According to MVS, monoclinic scandium selenide Sc₆Se₅ (#12) has a density of states within about 0.4 eV of the Fermi energy of 0.606 states/eV per atom.
At the DFT (r2SCAN) level, triclinic Ba₄Zn₂Si₄SO₁₃ (#1) shows a calculated widest band gap in the vicinity of the Fermi level of 4.284 eV and a calculated HOMO-LUMO gap of 4.284 eV.
According to r²SCAN+D3(BJ), trigonal lithium hexafluorostannate (Li₂SnF₆) (#150) has a cell volume per atom of 11 A^3/atom.
According to DFT (PBEsol), tetragonal iron platinum antimonide Fe₁₆Pt₁₅Sb (#139) has a density of states within about 0.4 eV of the Fermi energy of 0.758 states/eV per atom, a spin polarization near the Fermi level of -36.81 % and a maximum local spin moment of 2.896 μB.
According to DFT (r2SCAN), WRu3 (I4/mmm) has a cell volume per atom of 14 A^3/atom.
According to hybrid DFT (HSE06), a (112̄0)-cut slab of Sc-Pt-Cu-Zn compound Sc₄Pt₂CuZn (approximately 9 Å thick, {110} in cubic notation, with gold replacing the outermost copper) has a density of states within about 0.2 eV of the Fermi energy of 0.567 states/eV per atom.
According to DFT (r2SCAN), a neutral Sc vacancy (site 2 of 2) in Sc3Pd12Sb (P4/mmm) (32-atom cell) has a density of states within about 0.4 eV of the Fermi energy of 0.640 states/eV per atom.
At the DFT (PBEsol) level, a (100)-oriented orthorhombic InGaSSe surface (#31) (5.8 Å thick film) shows a mean NN distance of 2.368 Å, a film thickness measured between the outermost atomic centers of 4.288 Å and a shortest nearest-neighbor distance of 2.170 Å.
According to DFT (LDA), Y3Sc3AsS5 (Cm) (remark: doubtful: it includes the strain energy of another functional's geometry) has a mixing energy relative to Sc₆AsS₅ and Y₆AsS₅ in the C2/m structure of 23.05 meV per atom.
At the r²SCAN+D3(BJ) level, a neutral Te vacancy defect (site 2 of 2) in monoclinic Hf₃PtS₄Te₄ (#10) (simulation box of 24 atoms) shows a density of states within about 0.4 eV of the Fermi energy of 0.349 states/eV per atom.
According to r²SCAN+SOC, a neutral In vacancy defect (site 4 of 4) in tetragonal Ca-La-In compound CaLa₂In₉ (#123) (24-site supercell, all Δμ = 0 relative to the elemental phases) has a defect formation energy of 1.1 eV.
According to r²SCAN+SOC, monoclinic Pt₆Ge₃Si (#12) has a density of states within about 0.4 eV of the Fermi energy of 0.347 states/eV per atom.
At the HSE12s level, a substitutional S impurity at the C site in rhombohedral titanium rhodium carbide Ti₂RhC (#166) (1/7 substitution) shows a density of states within about 0.4 eV of the Fermi energy of 0.420 states/eV per atom.
According to WC, an atomically thin sheet of Bi₂O₂ClBr (-2% in-plane biaxial strain) (remark: doubtful) has an E_vac − E_CBM of 4.5 eV.
According to DFT (LDA), a (101̄0)-oriented C14 Laves phase BaMg₂ surface (5.7 Å thick film) has a density of states within about 0.2 eV of the Fermi energy of 0.838 states/eV per atom.
At the r²SCAN+SOC level, a substitutional vanadium impurity at the Ta site (site 3 of 3) in trigonal Ta-Mo compound Ta₅Mo₄ (#164) (1/20 substitution) (remark: doubtful: it includes the strain energy of another functional's geometry) shows a ΔE_sub of 0.2 eV.
At the AM05 level, a substitutional Pd impurity at the Ru site in B20 RuGe (#198) (1/16 substitution) shows a calculated HOMO-LUMO gap of 0.000 eV.
According to DFT (PBEsol), alpha-PbO2-type germania has a cell volume per atom of 9 A^3/atom. Experiment gives GeO2 (P42/mnm) a volume of 9.21 Å³/atom (diffraction).
At the rVV10 level, an atomically thin sheet of monoclinic lithium fluorosulfonate (LiSO₃F) (#12) (N = 2 layers) shows an ionisation energy of 8.3 eV.
According to DFT (LDA), a neutral Co-on-Pt antisite defect in tetragonal Ti-Co-Pt compound TiCo₂Pt (#123) (simulation box of 32 atoms) has a density of states within about 0.4 eV of the Fermi energy of 1.172 states/eV per atom, a total spin magnetic moment of the cell of 0.003 μB and a maximum local spin moment of 0.000 μB.
According to PET-OMat-S (machine-learned potential), a (100)-oriented orthorhombic lithium thioindate surface (3.4 Å thick film) has a surface formation energy of 0.3 J/m2.
At the DFT (PBEsol) level, the (001) surface of Pt8PdCu2 (C2/m) (11.8 Å film) shows a surface formation energy of 2.2 J/m2.
According to hybrid DFT (HSE06), a neutral Co vacancy defect in cubic Sc-Ir-Co compound Sc₂IrCo (#225) (simulation box of 32 atoms) has a density of states within about 0.4 eV of the Fermi energy of 0.405 states/eV per atom, a spin polarization near the Fermi level of -11.49 %, a total spin magnetic moment of the cell of 3.764 μB and a maximum local spin moment of 1.755 μB.
According to PBEsol+D3, a (110)-oriented triclinic lanthanum gold sulfide La₃AuS₆ surface (#2) (3.6 Å thick film) has an ionisation energy of 5.2 eV.